Computed values

With PBEsol, we obtain for Ca$_3$BN$_3$ (P4/mmm) (+1.5% uniaxial strain along [100]) an atomic volume of 14.5 Å³/atom. When unstrained Ca3BN3 (P4/mmm) is measured, the volume is 14.78 Å³/atom (diffraction).
With BLYP, we obtain for RuCo (R$\bar{3}$m) (remark: not the ground state) a density of states within about 0.2 eV of the Fermi energy of 1.333 states/eV per atom, a Fermi-surface average of v$_F$ of 4.248 10⁵ m/s, a spin polarisation near the Fermi level of -15.60 % and a largest atomic spin magnetic moment of 1.080 Bohr magnetons.